the Y-Zr-Cu compound Y4ZrCu (P4/mmm) was studied in LDA, where its theoretical band gap equals 0.00 eV.
Within r²SCAN, TiSi3C4 (P3m1) is found to have an E_form of -0.28 eV per atom.
CuAg2Ni3O6 (C2/m) was studied in r²SCAN (remark: doubtful), where its E_form equals -0.75 eV per atom.
VRb2Cl3F (Immm) (+1.6% uniaxial strain along [001]) was studied in CHGNet 0.3.0 (machine-learned potential) (remark: not the ground state), where its strain-induced change in total energy equals 0.419 meV/atom and its axial stress under uniaxial loading (tensile positive) equals 0.295 GPa.
Within DD-RSH-CAM, cesium gold iodide (Cs2AuI) (P4/mmm) is found to have a theoretical direct gap Eg,dir of 3.852 eV.
magnesium zinc oxide (MgZn2O3) (I4/mmm) (at 6 GPa) was studied in DD-RSH-CAM, where its theoretical band gap equals 5.01 eV. Experiment gives MgZn2O3 (alloy, P63mc) a band gap of 3.99 eV (film, optical transmission).
Within LDA, Zr2TiS3Se3 (P3m1) is found to have an E_form of -1.44 eV per atom.
Within rVV10, Mo2SSeTe2 (P3m1) is found to have an E_form of -0.43 eV per atom.